Computed values

Crystal; Symmetry; Case; experiment; Theory; Remark; Bulk elastic modulus [GPa]
ScSi2TaO8; #119; -; -; PBEsol; -; 232
In2AlBi3; #156; -; -; r2SCAN; -; 38
InGa5As6; R3; -; -; SevenNet-0 (machine-learned potential); -; 54
VMo3S6Se2; #6; -; -; GFN1-xTB (tight binding); doubtful: it relaxed to a cell whose proportions differ from the given one's by over 8%; 48
InGa4AlN6; #156; -; -; PET-MAD-S 1.6 (machine-learned potential); -; 182
Hg6TeS2Se3; C2; -; -; Stillinger-Weber (force field); -; 55
Sc3BSn; #221; constrained to the Sc3BPb lattice; -; PBEsol; -; 83
In2NP; P3m1; -; -; PBE; -; 76
ZrNbC2; #123; -; -; PBE; -; 260
Ga6AlSb7; #44; -; -; MACE-MPA-0 (machine-learned potential); -; 50
Zr3CN2; #12; C2/m-type order, 44% pairs of dissimilar atoms; -; PET-OMAD-S (machine-learned potential); -; 232
TiSiO4; P-421m; -; -; rigid-ion Morse (force field); -; 259
hexagonal MnFeP; -; -; -; PET-OMat-S (machine-learned potential); -; 181
InGa2P3; #186; -; -; SevenNet-l3i5+D3(BJ) (machine-learned potential); -; 68
MoFeB2; #26; -; -; MACE-MPA-0 (machine-learned potential); -; 252
fcc cobalt; -; -; bulk modulus 182 GPa (300 K); PBEsol; -; 241
TiNbMo2; #10; -; -; PET-OMAD-S (machine-learned potential); -; 185
Hf2Zr2CN3; #187; -; -; PET-OMat-S (machine-learned potential); -; 211
BaPbZr2O6; P4/mmm; -; -; PBEsol; -; 166
RuCu; P4/mmm; -; -; PBE; -; 208
ordered Sn0.25Si0.75O2; #44; -; -; SevenNet-0 (machine-learned potential); -; 231
ThFe4Al8; #139; -; -; r2SCAN; doubtful; 117
wurtzite GaN; P63mc; -; bulk modulus 204 GPa (wurtzite); PET-MAD-S 1.6 (machine-learned potential); -; 189
chromium niobate; #65; -; CrNbO4 (alloy, P42/mnm): bulk modulus 180 GPa; MACE-MPA-0 (machine-learned potential); -; 210
Al3BAs4; P-43m; -; -; PBE+D4; -; 81
zinc metastannate; #148; constrained to the ZnGeO3 lattice; -; PET-OMat-S (machine-learned potential); -; 278
IrNiGe2; #11; -; -; PET-OMat-S (machine-learned potential); -; 146
GaAlNP; P3m1; -; -; PBEsol; -; 119
Ag2ZnSnS4; Pmn21; -; -; SevenNet-0 (machine-learned potential); -; 50
V6BC3; #38; -; -; PET-OMAD-S (machine-learned potential); -; 292
B2 ScCd; -; under 1 GPa pressure; -; PBE; -; 72
Mg4SSeTe2; #1; -; -; PET-OMAD-S (machine-learned potential); -; 40